DFT results

When rhombohedral Na2Ga2As2O (R3m) is calculated with r²SCAN, the heat of formation is -1.0 eV/atom.
We ran HSE06 on trigonal Al3BC2 (P-3m1) and found that its heat of formation is -0.2 eV/atom.
When Li2GeO3 (Cmc21) is calculated with HSE06, the calculated smallest direct band-gap energy E_g,dir is 5.74 eV. As measured, it has an optical gap of 6.0 eV.
When monoclinic Li2V3O5 (C2/m) is calculated with r2SCAN+U, the highest magnetic moment on any atom is 1.77 μ_B, the magnetization is 0.00 T and the energy gain of the FM state over the most stable alternative spin configuration is -106 meV per magnetic atom.
When monoclinic ZnMn3CrS5 (C2) is calculated with r²SCAN, the average volume per atom is 21 Å^3/atom.
When monoclinic Bi2CuGeO6 (C2/c) is calculated with r²SCAN, the highest magnetic moment on any atom is 0.64 μ_B, the magnetization is 0.00 T and the energy gain of the FM state over the most stable alternative spin configuration is -4 meV per magnetic atom.
When quadruple perovskite AgCu3V4O12 is calculated with r²SCAN, the magnetic moment is 0.0 μB per atom.
When rhombohedral LiAuCl2 (R-3m) is calculated with HSE06, on r2SCAN's cells, the derivative of the HSE06 energy gap with respect to ln V is 2.33 eV and the pressure coefficient of the HSE06 band gap is -107.8 meV per GPa.
We ran r2SCAN+U on K4Cr3F12 (P4/mmm) and found that its heat of formation is -3.0 eV/atom.
When tetragonal ThGeO4 (thorium orthogermanate) (I4_1/amd) is calculated with r²SCAN, the heat of formation is -3.0 eV/atom.
We ran r²SCAN on CaEu3PdN2 (R3m) and found that its density is 6.78 g cm⁻³, its decomposition energy (negative if stable) is 80 meV/atom, its E_coh is 4.04 eV/atom and its total density of states (TDOS) at E_F is 1.14 per eV per atom.
We ran r2SCAN+D4 on hexagonal IrSeBr (P6_3mc) and found that its average volume per atom is 23 Å^3/atom.
We ran r2SCAN+U on Ca2CrCl6 (C2) (remark: the magnetic order is undecided) and found that its magnetic moment is 0.4 μB per atom.
When orthorhombic K2Mn2FeS4 (Ccc2) is calculated with PBE, the calculated smallest direct band-gap energy E_g,dir is 0.28 eV.
We ran r²SCAN on orthorhombic TlThF5 (Cmcm) and found that its average volume per atom is 17 Å^3/atom.
When tetragonal LaIrSi (I4_1md) is calculated with PBE, the average volume per atom is 22 Å^3/atom. As measured, LaIrSi (P213) has a volume of 21.47 Å³/atom (diffraction).
When trigonal Rb2HfF6 (rubidium hexafluorohafnate(IV)) (P-3m1) is calculated with HSE06, the calculated bandgap energy is 9.5 eV.
When tetragonal TlAu2I3 (P-42_1m) is calculated with r2SCAN+rVV10, the average volume per atom is 35 Å^3/atom.
We ran r²SCAN on monoclinic Na2HfSe3 (C2/m) and found that its magnetic moment is 0.0 μB per atom.
When orthorhombic HgO (mercury monoxide) (Cmcm) is calculated with r2SCAN+rVV10, the average volume per atom is 16 Å^3/atom. When HgO (Imm2) is measured, the volume is 16.13 Å³/atom (diffraction).
We ran r²SCAN on orthorhombic SrBiCuS3 (Pmmn) and found that its heat of formation is -1.0 eV/atom.
When orthorhombic Cr2OBr2 (Fddd) is calculated with a learned potential, which relaxed it where DFT didn't, the MLIP-relaxed volume is 19.67 Å^3/atom, the energy of formation from structural optimisation using only a machine-learning force field is -1.271 eV/atom and the energy above hull after MLIP-only relaxation is 90 meV/atom.
We ran r2SCAN+rVV10 on trigonal ordered Cs1.5Rb0.5O (P-3m1) and found that its calculated smallest direct band-gap energy E_g,dir is 1.16 eV.
We ran r²SCAN on rhombohedral Eu3BN2Br3 (R-3m) and found that its density is 5.05 g cm⁻³, its decomposition energy (negative if stable) is 58 meV/atom, its E_coh is 4.70 eV/atom and its total density of states (TDOS) at E_F is 0.07 per eV per atom.